DFT results

Crystal	Space group	Case	Functional	Result	experimental value
Hf2Ta3C5	R-3m	at 4.5 GPa	DFT-PBE	unit-cell edge length a 3.195 angstrom; c-axis length 39.14 angstrom; crystallographic density Dx 13.82 g/cm3; average nearest-neighbour interatomic distance 2.250 angstrom; minimum first-shell distance around Ta 2.234 angstrom; maximum distance from Ta to its first-shell neighbors 2.243 angstrom	-
SrCaTi2O6 (strontium calcium titanium oxide)	I-42m, No. 121	-2.4% (001) biaxial strain	DFT-r2SCAN	unit-cell edge length a 5.301 angstrom; c-axis length 7.967 angstrom; crystallographic density Dx 4.737 g/cm3; average nearest-neighbour interatomic distance 2.045 angstrom; minimum first-shell distance around O 1.918 angstrom; maximum distance from O to its first-shell neighbors 1.992 angstrom	-
BaReO3 (barium rhenium oxide)	P63mc, No. 186	+2% (0001) biaxial strain	DFT-PBEsol	unit-cell edge length a 5.856 angstrom; c-axis length 5.351 angstrom; crystallographic density Dx 7.764 g/cm3; average nearest-neighbour interatomic distance 2.154 angstrom; minimum first-shell distance around Re 2.013 angstrom; maximum distance from Re to its first-shell neighbors 2.030 angstrom	-
In7P6As	R3m	+0.8% biaxial strain in the (0001) plane	DFT-PBEsol	unit-cell edge length a 4.212 angstrom; c-axis length 71.30 angstrom; crystallographic density Dx 4.842 g/cm3; average nearest-neighbour interatomic distance 2.554 angstrom; minimum first-shell distance around P 2.546 angstrom; maximum distance from P to its first-shell neighbors 2.566 angstrom	-
TaAs (tantalum arsenide)	I41md, No. 109	-	DFT-r2SCAN	unit-cell edge length a 3.444 angstrom; c-axis length 11.73 angstrom; crystallographic density Dx 12.21 g/cm3; average nearest-neighbour interatomic distance 2.612 angstrom	a = 3.436, c = 11.644 Å
LaVO3 (lanthanum vanadium oxide)	Pm-3m, No. 221	-	DFT-PBEsol	unit-cell edge length a 3.842 angstrom; crystallographic density Dx 6.966 g/cm3; average nearest-neighbour interatomic distance 2.080 angstrom	a = 3.91 Å (diffraction)
Ag2Cu3Al3	C2/m	-	DFT-r2SCAN	unit-cell edge length a 9.385 angstrom; length of lattice vector b 4.511 angstrom; c-axis length 5.682 angstrom; crystallographic density Dx 7.101 g/cm3; average nearest-neighbour interatomic distance 2.550 angstrom; β (conventional cell) 108.7 degrees	-
BaSrTi2O6 (barium strontium titanium oxide)	Amm2, No. 38	-1% (010) biaxial strain	DFT-PBEsol	unit-cell edge length a 7.768 angstrom; length of lattice vector b 5.616 angstrom; c-axis length 5.545 angstrom; crystallographic density Dx 5.720 g/cm3; average nearest-neighbour interatomic distance 2.061 angstrom; minimum first-shell distance around Ti 1.890 angstrom	-
KFeTe2 (potassium iron telluride)	C2/c, No. 15	+1.5% (010) biaxial strain	DFT-PBE	unit-cell edge length a 7.918 angstrom; length of lattice vector b 12.58 angstrom; c-axis length 6.021 angstrom; crystallographic density Dx 4.215 g/cm3; average nearest-neighbour interatomic distance 2.831 angstrom; minimum first-shell distance around Fe 2.549 angstrom	-
Si3C2Ge	P3m1, No. 156	at 4 GPa	DFT-PBEsol	unit-cell edge length a 3.151 angstrom; c-axis length 8.727 angstrom; crystallographic density Dx 4.003 g/cm3; average nearest-neighbour interatomic distance 1.961 angstrom; minimum first-shell distance around Ge 2.319 angstrom; maximum distance from Ge to its first-shell neighbors 2.385 angstrom	-
intermetallic CoFe3	P4/mmm, No. 123	-0.75% (001) biaxial strain	DFT-PBEsol	unit-cell edge length a 2.775 angstrom; c-axis length 5.673 angstrom; crystallographic density Dx 8.605 g/cm3; average nearest-neighbour interatomic distance 2.419 angstrom; minimum first-shell distance around Co 2.417 angstrom; maximum distance from Co to its first-shell neighbors 2.417 angstrom	-
LuScSi2O7	C2, No. 5	-	DFT-PBEsol	unit-cell edge length a 6.608 angstrom; length of lattice vector b 8.621 angstrom; c-axis length 4.695 angstrom; crystallographic density Dx 4.928 g/cm3; average nearest-neighbour interatomic distance 1.723 angstrom; β (conventional cell) 102.0 degrees	-
RuCo2PtSi8 (ruthenium cobalt platinum silicide)	R3m, No. 160	-	DFT-PBE	unit-cell edge length a 3.860 angstrom; c-axis length 39.71 angstrom; crystallographic density Dx 6.210 g/cm3; average nearest-neighbour interatomic distance 2.343 angstrom; minimum first-shell distance around Co 2.250 angstrom; maximum distance from Co to its first-shell neighbors 2.364 angstrom	-
LuInGaAlO6	Cm, No. 8	uniaxially strained by -1.2% along [010]	DFT-PBE	unit-cell edge length a 12.12 angstrom; length of lattice vector b 3.223 angstrom; c-axis length 6.063 angstrom; crystallographic density Dx 6.807 g/cm3; average nearest-neighbour interatomic distance 1.941 angstrom; minimum first-shell distance around Lu 2.199 angstrom	-
intermetallic Ta6Mn4Al5	P42/mnm, No. 136	-	DFT-PBE	unit-cell edge length a 9.546 angstrom; c-axis length 5.140 angstrom	-
LaPd2Si2 (lanthanum palladium silicide)	I4/mmm, No. 139	+0.75% (001) biaxial strain	DFT-PBE	unit-cell edge length a 4.336 angstrom; c-axis length 9.898 angstrom; crystallographic density Dx 7.278 g/cm3; average nearest-neighbour interatomic distance 2.627 angstrom; minimum first-shell distance around Si 2.409 angstrom; maximum distance from Si to its first-shell neighbors 2.513 angstrom	unstrained LaPd2Si2 (ThCr2Si2-type tetragonal, I4/mmm): a = 4.284, c = 9.862 Å (powder X-ray diffraction)